With GGA-PBEsol, we obtain for Cr (P6₃/mmc) an electronic DOS in a window of about ±0.2 eV centered on the Fermi energy of 1.565 states/eV per atom and an average Fermi velocity of 2.592 10⁵ m/s.
Calculations on CH₈N₄O₄S (P1̄) with r2SCAN+D3(BJ) yield a volume per atom of 9 A^3/atom.
With optB88-vdW, we obtain for the Pt-Ni compound Pt₅Ni₃ (Cmmm) an electronic DOS in a window of about ±0.2 eV centered on the Fermi energy of 1.612 states/eV per atom, a spin polarization near the Fermi level of -45.52 % and a maximum local spin moment of 0.671 μB.
Calculations on the Hf-Mo-Ir compound Hf₄MoIr₃ (I4/mmm) with PET-OMat-S (machine-learned potential) yield a softest optical mode frequency at q = 0 (negative if unstable) of 87.97 cm-1.
With HSE06, we obtain for Fe3NiS6 (R-3) (remark: doubtful) a maximum local spin moment of 3.827 μB.
With HSE12s, we obtain for the Pu-Ga compound Pu₃Ga (P4mm) a net spin moment of 0.0 Bohr magnetons per atom.
Calculations on MgCdHg4S2Se4 (P1) with MACE-MPA-0 (machine-learned potential) yield a K0 of 42 GPa.
With HSE06, we obtain for the Zr-Ag-Ni-In compound Zr₂AgNi₃In₂ (P4̄m2) (+1.5% uniaxial strain along [001]) a computed band gap Eg of 0.0 eV.
Calculations on RbCrVCl₆ (rubidium chromium vanadium chloride) (P3̄1c) (+1.5% biaxial strain in the (0001) plane) with WC yield a computed band gap Eg of 0.5 eV.
With MS-B86bl, we obtain for the Zn-Ni compound ZnNi₅ (P6̄2m) a net spin moment of 0.4 Bohr magnetons per atom.
With rev-vdW-DF2, we obtain for RbCuAlF₆ (rubidium copper aluminum fluoride) (P312) a spin polarization near the Fermi level of -100 % and a maximum local spin moment of 0.736 μB.
Calculations on the V-Mo-Ni-In compound VMoNi₁₂In₂ (I4/mmm) with PBEsol+DMFT yield a highest long-lived on-site d-electron moment in the paramagnetic (PM) phase of 0.283 μB, a largest instantaneous d-shell moment m_inst of 1.902 μB and a quasiparticle mass renormalization of 1.408.
With r²SCAN, we obtain for AgGaSe2 (P-4m2) a unit-cell edge length a of 3.954 Å, a c-axis lattice parameter of 6.352 Å, a ρ of 5.610 g/cc and an average nearest-neighbor distance of 2.488 Å. In experiments on AgGaSe2 (I-42d), the density is 5.71 g/cm³ (single crystal).
With r²SCAN, we obtain for Al₆BAs₇ (R3m) (on the lattice of Al6BP7) an average nearest-neighbor distance of 2.290 Å and a mean distance between the As site and its first-shell neighbors of 2.322 Å.
Calculations on GeZr₃SnO₁₀ (R3m) with HSE06 yield a computed smallest valence-to-conduction band gap at the same k-point of 3.942 eV.
Calculations on CrB₂ (chromium boride) (R3̄m) with HSE12s yield a computed band gap Eg of 0.0 eV. In experiments on CrB2 (P6/mmm), the band gap is 0 eV (a metal, no gap).
With optB88-vdW, we obtain for half-Heusler LiInGe (F4̄3m) a K0 of 40 GPa.
Calculations on HgZn₆Se₇ (mercury zinc selenide) (R3m) with vdW-DF yield a harmonic mean of the directional hole effective masses of 0.314 m_0.
Calculations on Se₂S (P2₁) (at 8 GPa) with DD-r2SCANH yield a computed smallest valence-to-conduction band gap at the same k-point of 1.746 eV.
Calculations on the Cr-Sn compound Cr₃Sn (Pm3̄n) with MACE-MPA-0 (machine-learned potential) yield an aggregate compressional wave velocity VP of 5.069 km/s, a transverse elastic wave velocity in the polycrystal of 2.051 km/s and a Debye temperature ΘD from the average sound velocity of 288.4 K.
Calculations on Sc₆AsN₅ (P31m) (+1% biaxial strain in the (0001) plane) with GGA-PBEsol yield a strain energy of 0.806 meV atom⁻¹ and a direction-averaged in-plane stress σip (positive for tension) of 0.778 GPa.
With PBEsol+SOC, we obtain for the Ti-Ag compound TiAg (Fd3̄m) (remark: doubtful: it includes the strain energy of another functional's geometry) an energy relative to the R3̄m ordering of 123.1 meV atom⁻¹.
With PBEsol+DMFT, we obtain for the Co-Pd-Ni-Cu compound CoPd₄Ni₂Cu (P4mm) (-1% biaxial strain in the (001) plane) a highest long-lived on-site d-electron moment in the paramagnetic (PM) phase of 1.841 μB and a largest instantaneous d-shell moment m_inst of 1.976 μB.
Calculations on ordered Hf₀.₇₅Zr₀.₂₅S₂ (R3̄m) (+2.4% uniaxial strain along [1-100]) with GLLB-SC yield a computed band gap Eg of 2.1 eV.
With r²SCAN, we obtain for rhombohedral BiFeO3 (R3c) (+1% biaxial strain in the (11-20) plane) a maximum local spin moment of 3.883 μB, a strain energy of 1.292 meV atom⁻¹ and a direction-averaged in-plane stress σip (positive for tension) of 1.632 GPa. In the lab, unstrained BiFeO3 (rhombohedrally distorted perovskite, R3c) shows an ordered moment of 4.11 μB (single crystal, for Fe).
With GGA-PBEsol, we obtain for KBa₂O₆I (Fm3̄m) a ρ of 5.618 g/cc, an average nearest-neighbor distance of 2.171 Å, a unit-cell edge length a of 8.593 Å and a mean bond length between the K site and its 6 nearest neighbours of 2.411 Å.
With r2SCAN+D3(BJ), we obtain for C₁₂H₁₂N₂Te₂ (P1̄) (at 6 GPa) a computed band gap Eg of 1.2 eV.
With HSEsol, we obtain for FeBiTe (iron bismuth telluride) (P2₁/c) a computed smallest valence-to-conduction band gap at the same k-point of 0.939 eV.
With HSE06, we obtain for orthorhombic SrRuO₃ a computed band gap Eg of 0.0 eV. In the lab, it shows a band gap of 0 eV (a metal, no gap).
With PET-MAD-S 1.6 (machine-learned potential), we obtain for Pb₂CdHgSe₄ (lead cadmium mercury selenide) (P3m1) a formation energy of -0.5 eV atom⁻¹.
With r2SCAN+SOC, we obtain for La3Au2 (P4/mbm) an electronic DOS in a window of about ±0.2 eV centered on the Fermi energy of 1.074 states/eV per atom and an energy relative to the I4/mmm phase of -49.83 meV atom⁻¹.
Calculations on SrAsP (Pna2₁) with GLLB-SC yield a harmonic mean of the directional hole effective masses of 1.606 m_0.